First-principles data

compound; symmetry; system; functional; result; experiment
C2 Pd1 Rb2; No. 164; +0.75% (0001) biaxial strain; DFT-r2SCAN; calculated smallest valence-to-conduction band gap at the same k-point 1.655 eV; unstrained C2 Pd1 Rb2 (P-3m1): smallest direct gap = 2.77 eV (powder, diffuse reflectance)
GeP (germanium phosphide); -; free-standing 2D crystal; DFT-r2SCAN; electron affinity (EA) 3.96 eV; -